D03 trimanganese silicide / DFT-PBEsol (remark: doubtful) / atomic volume 10.8 Å³ per atom [measured: volume 11.67 Å³/atom (diffraction)]
ordered Mg0.8Zn0.2S0.2Se0.8 (P1), -3% uniaxial strain along [001], other dimensions held / DD-RSH-CAM / calculated E_gap 4.15 eV
selenium dioxide (Pmc21), at 2 GPa / HSE06+D3 / atomic volume 13.7 Å³ per atom [measured: SeO2 (P42/mbc) at ambient pressure: volume 14.75 Å³/atom (286 K, diffraction)]
ZrFeCo4 (F-43m) / DFT (LDA) / magnetization M 1.16 μB/atom
Fe3Cu4 (R3), +1.5% biaxial strain in the (10-10) plane / PBEsol+DMFT / largest long-lived d-shell local moment in the paramagnetic state 2.014 μB / max. instantaneous d moment 2.456 μB
RaVF6 (R-3m) / DFT (r2SCAN) / magnetization M 0.12 μB/atom
SrHOBr (P63mc) / MGGAC / m_h* (harmonic average over directions) 1.502 m₀
PbSrSTe (R3m) / DFT (LDA) / elastic tensor component C13 39.15 GPa / elastic tensor component C33 72.53 GPa / elastic tensor component C44 42.41 GPa / Poisson's ratio from the Hill-averaged bulk and shear moduli 0.270 / longitudinal wave velocity of the polycrystalline aggregate 3.712 km s⁻¹ / transverse sound velocity v_t of the polycrystalline aggregate 2.084 km s⁻¹